compound, space group, case, theory, remark, result, observed
La2ZrTiO7, Imma, "neutral La-on-Zr antisite, 44-atom cell", r2SCANh, -, calculated widest DOS gap near the Fermi level EF 3.586 eV; net spin magnetization integrated over the cell 1 Bohr magnetons; maximum spin magnetic moment on a single atom 0.231 Bohr magnetons, -
low-pressure magnesium boron nitride, -, "Pt replacing Mg (3-fold site), 1 in 24", r2SCAN+rVV10, -, calculated widest DOS gap near the Fermi level EF 0.891 eV; calculated HOMO-LUMO energy gap ΔEHL 0.000 eV, -
ordered Ga0.375Al0.625P0.5As0.5, "P1, triclinic", -, mBJ, -, calculated widest DOS gap near the Fermi level EF 2.079 eV; calculated HOMO-LUMO energy gap ΔEHL 2.079 eV, -
InAl5N5P, Cm, -, HSE06, -, calculated widest DOS gap near the Fermi level EF 0.827 eV; calculated HOMO-LUMO energy gap ΔEHL 0.827 eV, -
Ba2TiPbO6, "Fm-3m, cubic", -, RS-DDH, -, calculated widest DOS gap near the Fermi level EF 3.019 eV; calculated HOMO-LUMO energy gap ΔEHL 3.019 eV, -
CuZnF5, C2/c, -, LDA, not the ground state, calculated widest DOS gap near the Fermi level EF 3.500 eV; calculated HOMO-LUMO energy gap ΔEHL 0.000 eV, -
BaZrO3, I4/mcm, "Re substituting for Zr, 1 in 6", HSE06, doubtful, calculated widest DOS gap near the Fermi level EF 1.666 eV, "undoped BaZrO3 (Pm-3m): band gap 5.02 eV (powder, diffuse reflectance)"
Nb2Tl5S4Br9, "Immm, orthorhombic", -, HSE06, -, calculated widest DOS gap near the Fermi level EF 2.681 eV; calculated HOMO-LUMO energy gap ΔEHL 2.681 eV, -